Calculated properties

We ran r2SCAN meta-GGA on Cu3SbSe4 (I-42m) and found that its theoretical energy gap is 0.00 eV. Measurements on it find a band gap of 0.3 eV (stannite type, 298 K). When DyRhTe (F-43m) is calculated with DFT (PBE) (remark: 4f levels left out), the theoretical energy gap is 0.00 eV. When MgGe2F6 (P21/c) is calculated with HSE06 hybrid DFT, the theoretical energy gap is 6.01 eV. When RbLiLu2O4 (R3m) is calculated with r²SCANh, the theoretical energy gap is 4.55 eV. We ran HSE06 hybrid DFT on BeGeN2 (Pna21) and found that its theoretical energy gap is 5.10 eV. In experiments on BeGeN2 (Pmc21), the band gap is 4.9 eV (powder, diffuse reflectance). When Tl2Ag2ZrSe4 (C2/m) is calculated with HSE06 hybrid DFT, the theoretical energy gap is 0.88 eV. We ran HSE06 hybrid DFT on RbAgI2 (Cmcm) and found that its theoretical energy gap is 3.12 eV. We ran r²SCAN+rVV10 on Pd3Se5Cl (P31m) and found that its theoretical energy gap is 0.00 eV.